compound  space group  system  theory  remark  result  experiment
magnesium zinc oxide MgZnO₂  R3̄m  -2% biaxial strain in the (0001) plane  DFT-PBE  -  volume 9.6 Å³/atom  -
cubic perovskite barium lithium fluoride  -  -  HSE06@PBE  -  computed smallest direct gap 8.896 eV  optical gap = 10.08 eV (single crystal, VUV absorption edge)
niobium gallium carbide MAX phase  P6₃/mmc  -  DFT-PBEsol  -  bulk modulus 194 GPa  -
indium gallium aluminum nitride InGaAl₂N₄  P3m1  -  DFT-PBEsol  -  computed smallest direct gap 1.163 eV  -
YAl₂BO₆  R32  -  MACE-MPA-0 (machine-learned potential)  -  lowest optical phonon at the zone centre (negative if imaginary) -113.1 cm⁻¹  -
In3GaSe3S  P3m1  +3% biaxial strain in the (0001) plane  PET-MAD-S 1.6+D3(BJ) (machine-learned potential)  without LO-TO splitting  highest zone-center phonon frequency 270 cm-1  -
Si₅C₄Sn  R3m  -  GFN1-xTB (tight binding)  -  volume 14.4 Å³/atom  -
yttrium lutetium aluminum oxide YLuAl₂O₆  P3̄m1  -  DFT (r2SCAN)  -  formation energy -3.58 eV/atom  -
Zr2W2C3  R3m  +0.5% biaxial strain in the (0001) plane  DFT (r2SCAN)  -  strain normal to the (0001) plane -0.385 %  -
mercury thioindate  P4̄2m  -  DFT-PBE  -  bulk modulus 31 GPa  -
Al₄Te₂SeS  P3m1  -  PET-OMat-S+D3(BJ) (machine-learned potential)  -  shear modulus (Hill average) 17.15 GPa; Young's modulus (Hill average) 42.84 GPa; elastic constant C11 81.94 GPa; elastic constant C12 19.85 GPa; elastic constant C13 9.05 GPa; elastic constant C33 37.65 GPa  -
moly disulfide  -  sheet  DFT-PBE  -  electron affinity 4.28 eV  -
MgSc₄CdAl₂ intermetallic  R3̄m  -  PET-OMat-S (machine-learned potential)  without LO-TO splitting  highest zone-center phonon frequency 274 cm-1  -
Ru2GeSi  P21  -1.6% uniaxial strain along [010]  DFT-PBE  -  energy relative to the unstrained cell 1.961 meV/atom; uniaxial stress, positive in tension -2.725 GPa  -
hcp metallic silver  -  -0.75% biaxial strain in the (11-20) plane  rVV10  -  density of states within about 0.2 eV of the Fermi level 0.293 states/eV per atom; mean Fermi velocity 13.15 10⁵ m/s; energy relative to the unstrained cell 0.971 meV/atom; mean in-plane stress, positive in tension -1.077 GPa  -
Y₂TaAsO₈  Cm  -1% biaxial strain in the (100) plane  DFT-PBE  -  energy relative to the unstrained cell 2.189 meV/atom; mean in-plane stress, positive in tension -2.825 GPa  -
Cd₂Zn₃SeTe₄  R3m  at 0.5 GPa  DFT (r2SCAN)  -  change in volume -1.034 %  -
WMoS₂Se₂  P6̄m2  -0.5% uniaxial strain along [1-100]  GFN1-xTB (tight binding)  doubtful: it relaxed to a cell whose proportions differ from the given one's by over 8%  computed band gap 0.54 eV  WMoS2Se2 (alloy, P63/mmc): optical gap = 1.74 eV (nanostructure, UV-Vis absorbance)
La₂GeCl₂  R3̄m  -  r2SCAN+D3(BJ)  -  mean electron effective mass 0.42 m_e  -
NbTaSi2  P4/mmm  -  r2SCAN+rVV10  -  formation energy -0.14 eV/atom  -
AlBNP  P-6m2  -  rVV10  doubtful: it relaxed to a cell whose proportions differ from the given one's by over 8%  volume 15.4 Å³/atom  -
Au₃In intermetallic  Cmmm  -  DFT-PBEsol  doubtful  density of states within about 0.2 eV of the Fermi level 0.247 states/eV per atom; mean Fermi velocity 12.16 10⁵ m/s; energy relative to the P-3m1 structure 51.08 meV/atom  -
MnFe3  C2/m  +2% biaxial strain in the (001) plane  DFT-PBE  doubtful  density of states within about 0.2 eV of the Fermi level 1.359 states/eV per atom; mean Fermi velocity 2.364 10⁵ m/s; spin polarisation near the Fermi level 6.28 %; largest spin moment on one atom 2.065 μB; energy relative to the unstrained cell 7.604 meV/atom; mean in-plane stress, positive in tension 4.989 GPa  -
tungsten chromium oxide WCrO₆  Cmmm  -  DFT-PBEsol  -  formation energy -1.74 eV/atom  -